DFT results

ScInAlN₃ (scandium indium aluminum nitride) in P3m1 was studied in r2SCAN, where its calculated band gap equals 2.14 eV.

BaSc₂SnO₆ (barium scandium tin oxide) in R32 was studied in PBEsol, where its density equals 5.529 g/cm³, its mean distance to the nearest neighbour equals 2.050 Å, its lattice constant a equals 5.670 Å, its lattice constant c equals 14.30 Å and its mean distance from the Sc site to its 6 nearest neighbours equals 2.120 Å.

Within PBE, Ga₅AlN₆ (gallium aluminum nitride) in Cm is found to have a lowest optical phonon at the zone centre (negative if imaginary) of 120.8 cm⁻¹, a mean electronic relative permittivity of 5.707 and a long-wavelength refractive index (mean over directions) of 2.389.

Within MS2, zinc-blende SiGe in F-43m (remark: without LO-TO splitting) is found to have a highest zone-center phonon frequency of 429 cm⁻¹. Experimentally, Si0.5Ge0.5 (diamond-type random alloy, Fd-3m) has a highest zone-centre phonon of 490 cm⁻¹ (film, 300 K, Raman scattering).

AlBAsSb in R3m (at 1 GPa) was studied in SCAN, where its density of states within about 0.2 eV of the Fermi level equals 0.284 states/eV per atom.

Within MACE-MPA-0 (machine-learned potential), Ta2Nb2C3Si in R3m is found to have a volume of 12.7 Å³ per atom.

Within PET-MAD-S 1.6 (machine-learned potential), a sheet of WSSe is found to have a formation energy of -0.49 eV per atom.

rutile-type NiF₂ was studied in PBEsol, where its net magnetic moment equals 0.00 μB per atom.

CoVFeSi₂ (cobalt vanadium iron silicide) in Pbcm was studied in PBE, where its lattice constant a equals 7.054 Å, its lattice constant b equals 6.908 Å and its lattice constant c equals 4.857 Å.

Within PBEsol, In₂GaSb₃ (indium gallium antimonide) in Imm2 (+3.6% axial strain along [100] at fixed cross-section) is found to have a mean distance to the nearest neighbour of 2.738 Å, a shortest distance from Ga to its first shell of neighbours of 2.667 Å and a longest distance from Ga to its first shell of neighbours of 2.742 Å.

Cd2MnO4 in Fmmm (at 5 GPa) was studied in revPBE, where its largest spin moment on one atom equals 2.202 μB.

Within LDA, a sheet of ZrS2 (+1.5% uniaxial strain along a shortest lattice vector, other dimensions held) is found to have an electron affinity of 5.50 eV.